DFT results

TaGe2Sb (R3m, #160), +2% isotropic strain within the (0001) plane by GGA-PBEsol => average volume per atom 20.7 Å³/atom
TaI4 (P4/mcc, #124) by GGA-PBEsol => formation enthalpy -0.59 eV atom⁻¹
Zn3InGaO6 (R3m, #160), +1.2% isotropic strain within the (0001) plane by LDA => average volume per atom 11.6 Å³/atom
MgFeO3 (R-3, #148), ε = +2% along [0001], all other strain components zero by GGA-PBEsol => magnetic moment per atom 0.40 μB/atom
Pt3Au (Pm-3m, #221), at the lattice parameters of Fe3Au by AM05 => K0 673 GPa
ordered In0.5Ga1.5O3 (Cm, #8) by HSE06@PBE => computed band gap 3.21 eV [lab value: In0.5Ga1.5O3 (alloy): band gap = 4.55 eV (PLD film)]
ordered SrHf0.5Ti0.5O3 (Fm-3m, #225), +0.8% isotropic strain within the (001) plane by GGA-PBE => energy difference ΔE with respect to the unstrained lattice 1.685 meV atom⁻¹, mean in-plane normal stress in the tension-positive convention 2.763 GPa
BiFeO3 (P4mm), -0.8% biaxial strain in the (001) plane by mBJ => conduction-band effective mass 2.29 m0
rock-salt CdTe (Fm-3m) by GGA-PBE => average volume per atom 28.7 Å³/atom [lab value: CdTe (F-43m): volume = 34.01 Å³/atom (diffraction)]
GaP (R-3m, #166), -0.75% isotropic strain within the (0001) plane by GGA-PBEsol => average volume per atom 19.9 Å³/atom [lab value: unstrained GaP (F-43m): volume = 20.24 Å³/atom (diffraction)]
beta-Ge3N4 (P6_3/m, #176), -0.75% axial strain in the [1-100] direction by GGA-PBEsol => mean transverse strain ε_trans 0.227 %
V4C2AsCl (P-6m2, #187) by GGA-PBEsol => formation enthalpy -0.61 eV atom⁻¹
Mg2Ge2N3Cl3 (R3, #146), +1.2% isotropic strain within the (10-10) plane by GGA-PBEsol => conduction-band effective mass 0.37 m0
CoCu (P-6m2, #187), +2.25% isotropic strain within the (10-10) plane by r²SCAN => magnetic moment per atom 0.89 μB/atom
fcc Ni by rVV10 => total density of states (TDOS) at EF 1.727 states/eV per atom, average Fermi velocity 2.805 10⁵ m/s, spin polarization near the Fermi level -80.39 %, GH 90.14 GPa, Young's modulus (Voigt–Reuss–Hill average) 233.6 GPa, C11 265.8 GPa [lab value: shear modulus = 76 GPa (typical value), Young's modulus = 205 GPa (fcc, 288 K), C11 = 248.1 GPa (single crystal, 300 K)]
rock-salt SrSe (Fm-3m, #225), +2% isotropic strain within the (001) plane by PET-MAD-S 1.6 (machine-learned potential) => energy difference ΔE with respect to the unstrained lattice 8.077 meV atom⁻¹, mean in-plane normal stress in the tension-positive convention 1.991 GPa
NbAs (I41md) by optB88-vdW => K0 167 GPa [lab value: bulk modulus = 180 GPa (tetragonal, high-pressure XRD)]
AuAgSn3 (C2) by r²SCAN => a-axis lattice constant 11.77 Å, unit-cell parameter b 6.434 Å, lattice constant c 6.301 Å, ρ 9.222 g/cm3, average nearest-neighbor distance ⟨dNN⟩ 2.825 Å, conventional unit cell angle β 94.09 deg
Cd5HgSe6 (Cm, #8), +1.2% axial strain in the [100] direction by GGA-PBEsol => energy difference ΔE with respect to the unstrained lattice 0.485 meV atom⁻¹, axial stress under uniaxial loading (tensile positive) 0.515 GPa
ordered MoS0.75SeTe0.25 (Pm, #6) by HSE06@PBE => computed band gap 1.00 eV
InGaSe2, sheet, +1.6% uniaxial strain in its plane, at right angles to a shortest lattice vector, other dimensions held by GGA-PBE => average nearest-neighbor distance ⟨dNN⟩ 2.597 Å, geometric thickness (center to center of the outermost atoms) 5.095 Å, smallest first-neighbour distance of indium 2.646 Å, maximum distance from In to its first-shell neighbors 2.653 Å
NbMoTe3 (P2_1/m, #11) by GGA-PBE => computed band gap 0.00 eV
MoWO5 (Amm2, #38) by GGA-PBEsol => average volume per atom 13.1 Å³/atom
Sn2Sb2Se5 (Cm, #8), -1% axial strain in the [100] direction by SevenNet-0 (machine-learned potential) => average volume per atom 29.6 Å³/atom
wurtzite AlSb (P6_3mc, #186) by GGA-PBE => hole eff. mass (directional harmonic avg.) 0.194 m0 [lab value: AlSb (F-43m): hole mass = 0.4 m_e]
Ga5AlP6 (Pm, #6) by GFN1-xTB (tight binding) => average volume per atom 22.3 Å³/atom
Fe2NiSi (F-43m), at 20 GPa by PET-OMat-S (machine-learned potential) => average volume per atom 10.2 Å³/atom
Mg2Cd3HgTe6 (Cm, #8), +3% isotropic strain within the (100) plane by GGA-PBE => average volume per atom 36.4 Å³/atom
ordered In0.5Ga0.5S0.25Se0.75 (P3m1, #156), -2.4% isotropic strain within the (0001) plane by PBE+D3(BJ) => hole eff. mass (directional harmonic avg.) 0.422 m0, energy difference ΔE with respect to the unstrained lattice 9.660 meV atom⁻¹, mean in-plane normal stress in the tension-positive convention -2.479 GPa
EuAg8P4 (I4/m, #87) by PBE+U => a-axis lattice constant 10.86 Å, lattice constant c 4.353 Å
KBiZr2O6 (Amm2, #38) by SevenNet-l3i5+D3(BJ) (machine-learned potential) => average volume per atom 14.7 Å³/atom
Si5Ge3Sn2 (R3m), +1.5% biaxial strain in the (0001) plane by GGA-PBE => density of states within about 0.2 eV of the Fermi energy 0.048 states/eV per atom, energy difference ΔE with respect to the unstrained lattice 4.670 meV atom⁻¹, mean in-plane normal stress in the tension-positive convention 2.097 GPa